DFT results

With vdW-DF-cx, we obtain for CuSnAsTe in R3m a density of states within about 0.2 eV of the Fermi level of 0.222 states/eV per atom and a mean Fermi velocity of 4.540 10⁵ m/s.

Calculations on cubic Pt3Rh in Pm-3m (in the Mn3Rh lattice) with HSE06 hybrid DFT (remark: without LO-TO splitting) yield a highest zone-center phonon of 385 cm⁻¹.

Calculations on trigonal KLiPdF6 in P312 (in the RbLiPdF6 lattice) with r2SCAN meta-GGA yield a static dielectric constant of 5.

Calculations on Hf3TiRh2 in P4mm with DFT-LDA yield a formation energy of -0.6 eV per atom.

Calculations on BaIrRhO6 in P312 (-0.5% uniaxial strain along [0001]) with r2SCAN meta-GGA yield a mean transverse strain of 0.076 %.

With PET-MAD-S 1.6 (machine-learned potential), we obtain for monoclinic SnGe5S2Te4 in Cm (remark: without LO-TO splitting) a highest zone-center phonon of 221 cm⁻¹.

Calculations on YGaF6 in R-3 with PET-MAD-S 1.6 (machine-learned potential) yield a bulk modulus of 15 GPa.

Calculations on tetragonal indium monofluoride (InF) in I4/mmm with rVV10 (remark: without LO-TO splitting) yield a highest zone-center phonon of 266 cm⁻¹.

Calculations on SiC in Imm2 (+0.8% biaxial strain in the (100) plane) with r2SCAN meta-GGA yield an energy relative to the unstrained cell of 2.361 meV/atom and a mean in-plane stress, positive in tension of 4.330 GPa.

Calculations on tetragonal Zn2SbBr in I-42d with r2SCAN meta-GGA yield an electron effective mass of 0.13 electron masses.

With MACE-MPA-0 (machine-learned potential), we obtain for monoclinic Pt2P3N in P2_1 (-4.5% axial strain in the [010] direction) a volume of 14 Å³ per atom.

Calculations on cubic tungsten dinitride (WN2) in Fd-3m (+1.2% biaxial strain parallel to (001)) with MS1 yield a volume of 26 Å³ per atom. In the lab, unstrained WN2 (R-3m) shows a volume of 13.18 Å³/atom (diffraction).

With PET-OMat-S+D3(BJ) (machine-learned potential), we obtain for orthorhombic Cd4HgS3Se2 in Imm2 a volume of 27 Å³ per atom.

Calculations on orthorhombic selenium(IV) oxide (SeO2) in P2_12_12_1 with r2SCAN meta-GGA (remark: doubtful: two programs disagree under PBEsol) yield a lattice constant b of 5.196 Å.

Calculations on tetragonal Ca2ZnWO6 in I4/m with r2SCAN meta-GGA (remark: doubtful) yield a birefringence (extraordinary less ordinary index) of 0.015.

With r2SCAN meta-GGA, we obtain for cubic Sr2TiPbO6 in Fm-3m a static dielectric constant of 124.

Calculations on trigonal BaRhO6I in P312 (shear strain of +2.25% between the [11-20] and [0001] directions) with r2SCAN meta-GGA yield a static dielectric constant of 10.

Calculations on tetragonal Ca4Zr3O10 in I4/mmm with rigid-ion Morse (force field) yield a volume of 14 Å³ per atom.

With HSE06+D3(BJ), we obtain for trigonal Ga2SeS in P3m1 (under uniaxial strain of +1.5% in the [1-100] direction, other dimensions fixed) a computed smallest direct gap of 2.039 eV, an energy relative to the unstrained cell of 1.773 meV/atom and a uniaxial stress, positive in tension of 1.690 GPa.

With r2SCAN meta-GGA, we obtain for rhombohedral TaWMoAs3 in R3 a resistivity times mean free path, ρλ (along c) of 9.010 10⁻¹⁶ Ω m².

With r2SCAN meta-GGA, we obtain for hexagonal Ti2PtNiAl2 in P-6m2 a lattice constant a of 4.339 Å, a lattice constant c of 5.361 Å, a density of 7.664 g/cm³ and a mean distance to the nearest neighbour of 2.545 Å.

With HSE06 hybrid DFT, we obtain for orthorhombic WRuCoNi in Pmmm (+1% biaxial strain parallel to (001)) a computed band gap of 0.0 eV.

With DFT (PBEsol), we obtain for cubic LiHfPtIn in F-43m (remark: without LO-TO splitting) a highest zone-center phonon of 378 cm⁻¹.

Calculations on BaPdO3 in P63mc with HSE06 hybrid DFT yield an electron effective mass of 1.47 electron masses.